Computed values

Task: estimate the PET-OMat-S (machine-learned potential) result for Al3Cu4 in R-3.
Answer: heat of formation -0.2 eV/atom

Q: What does HSE06 give for Cd2Rb2SSe2 in C2/m?
A: The heat of formation is -1.0 eV/atom.

Task: estimate the OFR2 result for CaLa2Cu3 in P4/mmm (remark: doubtful: it includes the strain energy of another functional's geometry).
Answer: heat of formation -0.1 eV/atom

Q: What does LAK give for Pb10TeSSe8 in P-1 (remark: doubtful: it includes the strain energy of another functional's geometry)?
A: The heat of formation is -0.7 eV/atom.

Task: estimate the SevenNet-0 (machine-learned potential) result for In2Sb4Se4Te5 in Cm (remark: doubtful: it includes the strain energy of another functional's geometry).
Answer: heat of formation -0.3 eV/atom

Task: estimate the HSE06 result for NiSbAs in Pmn2_1 (remark: doubtful: it includes the strain energy of another functional's geometry).
Answer: heat of formation -0.3 eV/atom

Task: estimate the HSE06 result for IrSc2Mg in P4/mmm (remark: doubtful: it includes the strain energy of another functional's geometry).
Answer: heat of formation -0.7 eV/atom

Task: estimate the LDA result for Co2RuTa in I4/mmm (remark: doubtful: it includes the strain energy of another functional's geometry).
Answer: heat of formation -0.2 eV/atom

Q: What does HSE06 give for In5AlAsP5 in R3?
A: The heat of formation is -0.4 eV/atom.

Task: estimate the HSE06 result for Ca6La3AlGa2N3 in C2/m.
Answer: heat of formation -0.7 eV/atom

Task: estimate the r2SCAN result for Ba2H2BrCl3 in Pm.
Answer: heat of formation -2.1 eV/atom

Q: What does HSE06 give for Mn3Fe3Co5Si5 in R3m (remark: doubtful: it includes the strain energy of another functional's geometry)?
A: The heat of formation is -0.2 eV/atom.

Q: What does HSE06 give for CuAg3La4 in P4/mmm (remark: doubtful: it includes the strain energy of another functional's geometry)?
A: The heat of formation is -0.2 eV/atom.

Q: What does PBEsol give for Al6Co5Ru in Cmmm?
A: The heat of formation is -0.6 eV/atom.

Task: estimate the LDA result for a 2D slab of ReMoTaS6 in Cm (1 ML) (remark: doubtful: it includes the strain energy of another functional's geometry).
Answer: heat of formation -1.1 eV/atom

Task: estimate the N12 result for Ni3Co2V4 in Fmm2 (remark: doubtful: it includes the strain energy of another functional's geometry).
Answer: heat of formation -0.1 eV/atom

Task: estimate the HSE06 result for Sn6CuLa2 in Amm2 (remark: doubtful: it includes the strain energy of another functional's geometry).
Answer: heat of formation -0.6 eV/atom

Q: What does SevenNet-0 (machine-learned potential) give for Cr2Nb in P6_3/mmc?
A: The heat of formation is -0.1 eV/atom.
Measurements on Cr2Nb (Fd-3m) find a formation enthalpy of -8.701 kJ/mol (drop solution calorimetry).

Q: What does WC give for Hf2TiN2 in C2/m (remark: doubtful: it includes the strain energy of another functional's geometry)?
A: The heat of formation is -1.8 eV/atom.

Q: What does r2SCAN+SOC give for BaSrPtGe in R3m (remark: doubtful: it includes the strain energy of another functional's geometry)?
A: The heat of formation is -0.8 eV/atom.

Q: What does HSE06 give for Ba3Sc4O9 in R-3m?
A: The heat of formation is -3.4 eV/atom.

Q: What does HSE06 give for Cu2NiLa in P-1 (remark: doubtful: it includes the strain energy of another functional's geometry)?
A: The heat of formation is -0.2 eV/atom.

Q: What does r2SCAN give for Sn2TiZr2Se10 in C2/m (remark: doubtful: it includes the strain energy of another functional's geometry)?
A: The heat of formation is -1.0 eV/atom.

Task: estimate the HSE06 result for Ga2MoTi2 in P4/mbm (remark: doubtful: it includes the strain energy of another functional's geometry).
Answer: heat of formation -0.4 eV/atom

Q: What does PET-OMat-S (machine-learned potential) give for Pb4Al4Pd3Ni in P-43m?
A: The heat of formation is -0.2 eV/atom.

Q: What does rev-vdW-DF2 give for Sn2VSe6 in P-31m?
A: The heat of formation is -0.4 eV/atom.

Q: What does WC give for AlFe4VSi2 in R-3m (remark: doubtful: it includes the strain energy of another functional's geometry)?
A: The heat of formation is -0.6 eV/atom.

Task: estimate the HSE06 result for SnGaPt4 in P4/mmm (remark: doubtful: it includes the strain energy of another functional's geometry).
Answer: heat of formation -0.6 eV/atom

Task: estimate the MACE-MPA-0 (machine-learned potential) result for Ni2NbTa in Imma.
Answer: heat of formation -0.2 eV/atom

Task: estimate the rVV10 result for a 2D slab of GaIn3Se3S in Pmc2_1 (1 ML).
Answer: heat of formation -0.5 eV/atom

Task: estimate the PBEsol result for Sn3Pd2RuMg3 in P-62m.
Answer: heat of formation -0.5 eV/atom

Task: estimate the PBEsol result for Ga2TaTi3C2 in P3m1.
Answer: heat of formation -0.8 eV/atom